Simulation summary

Within GW (G0W0@PBE), GaP in R-3m (pressurized to 4 GPa) is found to have a computed direct gap Eg,dir of 1.890 eV. As measured, GaP (zincblende, F-43m) at ambient pressure has a smallest direct gap of 2.78 eV (300 K, at zone centre).
andalusite (Al2SiO5) (-2.25% biaxial strain in (001), no Poisson relaxation) was studied in DFT-PBE, where its computed direct gap Eg,dir equals 4.998 eV. Experiment gives unstrained Al2SiO5 (andalusite, Pnnm) a band gap of 9.2 eV (300 K, normal-incidence specular reflectance).
Within PW91, ordered Hf0.5Zr0.5O2 in P-4m2 (pressurized to 20 GPa) is found to have a computed direct gap Eg,dir of 4.414 eV.
Within DFT-r2SCAN, ordered ZnS0.75Se0.25 in Pm (-0.75% uniaxial strain parallel to [001]) is found to have a computed direct gap Eg,dir of 2.427 eV.
ordered Ge0.25Sn0.75O in P4mm was studied in DFT-r2SCAN, where its computed direct gap Eg,dir equals 1.940 eV.
MgCdZn2O4 in P3m1 was studied in r2SCAN+rVV10, where its computed direct gap Eg,dir equals 0.858 eV.
Within DFT-PBEsol, TiGeO4 in P-42_1m (with the lattice vectors of HfGeO4) is found to have a computed direct gap Eg,dir of 1.240 eV.
Within GW (G0W0@LDA), wurtzite AlN in P63mc is found to have a computed direct gap Eg,dir of 6.044 eV. Measurements on it find a band gap of 6.3 eV (2H wurtzite, direct).
Within DFT-r2SCAN, GeSiO4 in Cmmm (+0.8% biaxial strain in the (001) plane) is found to have a computed direct gap Eg,dir of 3.765 eV.
Cu2O in Pn-3m (+2.4% biaxial strain in the (001) plane) was studied in mBJ, where its computed direct gap Eg,dir equals 0.725 eV. Experiment gives unstrained Cu2O (Pn-3m) a band gap of 2.17 eV (0 K, direct).
Within DFT-PBE, SrTiO3 in Amm2 (with the lattice vectors of BaTiO3) is found to have a computed direct gap Eg,dir of 3.068 eV. In experiments on unstrained SrTiO3 (cubic perovskite, Pm-3m), the smallest direct gap is 3.75 eV.
Pb2SnSe2Te in P3m1 (pressurized to 1.5 GPa) was studied in DFT-r2SCAN, where its computed direct gap Eg,dir equals 0.384 eV.
Within HSE06@PBE, Cs2SiP2 in Ibam (-1.5% uniaxial strain along [010], other dimensions held) is found to have a computed direct gap Eg,dir of 2.316 eV.
La3Si2N3O4 in Immm ((001) in-plane biaxial strain of +2.25%) was studied in PBE0, where its computed direct gap Eg,dir equals 3.549 eV.
Ca2CdSnCl8 in P4mm (pressurized to 4.5 GPa) was studied in PBEsol+D3(BJ), where its computed direct gap Eg,dir equals 2.013 eV.
Within PBE0@PBE, In2Ge4O11 in P-1 is found to have a computed direct gap Eg,dir of 3.628 eV.
Mg2CdZnO4 in P3m1 ((11-20) in-plane biaxial strain of +1.2%) was studied in DFT (LDA), where its computed direct gap Eg,dir equals 0.750 eV.
Within DFT-PBEsol, wurtzite MgTe in P63mc (-2.4% biaxial strain in the (0001) plane) is found to have a computed direct gap Eg,dir of 2.357 eV. When unstrained MgTe (β, wurtzite, P63mc) is measured, the band gap is 3.49 eV (direct).
BN in F-43m was studied in GW (G0W0@PBE), where its computed direct gap Eg,dir equals 10.98 eV. Experimentally, BN (hexagonal layered, P63/mmc) has a smallest direct gap of 6.36 eV (film, 300 K, photocurrent excitation spectroscopy).
MgCd2S3 in P6_3mc ((10-10) in-plane biaxial strain of +1%) was studied in HSE06@PBE, where its computed direct gap Eg,dir equals 2.411 eV.
AlBN2 in P3m1 (pressurized to 8 GPa) was studied in HSE06@PBE, where its computed direct gap Eg,dir equals 6.806 eV.
HfPtS4 in P2/m was studied in TASK, where its computed direct gap Eg,dir equals 1.322 eV.
Within GW (G0W0@PBE), Ga2AlN3 in I-4m2 is found to have a computed direct gap Eg,dir of 3.567 eV. When Ga2AlN3 (alloy, P63mc) is measured, the band gap is 4.09 eV (film, photoluminescence peak).
GeSc2S4 in I-4m2 was studied in DFT-PBE, where its computed direct gap Eg,dir equals 0.919 eV.
Within PBE0, pyrochlore Lu2Ti2O7 is found to have a computed direct gap Eg,dir of 4.996 eV.
MgGeO2 in P4mm was studied in HSE06@PBE, where its computed direct gap Eg,dir equals 2.295 eV.
Within PBE+D3(BJ), ordered GaTe0.5Se0.5 in R3m ((0001) in-plane biaxial strain of -2%) is found to have a computed direct gap Eg,dir of 0.643 eV. Experiment gives GaTe0.5Se0.5 (alloy, monoclinic, C2/m) a band gap of 1.8 eV (nanostructure, photoluminescence).
Tl4PbI6 in Pbam was studied in HSE03, where its computed direct gap Eg,dir equals 2.625 eV. Measurements on it find a band gap of 2.35 eV (295 K, optical absorption edge).
Within HSE06@PBE, CsRbPdIBr5 in Imm2 is found to have a computed direct gap Eg,dir of 1.202 eV.
Within DFT-PBEsol, moganite (SiO2) (-1% uniaxial strain parallel to [001]) is found to have a computed direct gap Eg,dir of 5.890 eV. In the lab, unstrained SiO2 (P42/mnm) shows an optical gap of 8.75 eV (single crystal, 290 K, optical absorption threshold).
Ca3SbPO8 in R3m was studied in LAK, where its computed direct gap Eg,dir equals 4.040 eV.
Hf2PtS4Se2 in P-3m1 was studied in HSE06@PBE, where its computed direct gap Eg,dir equals 2.148 eV.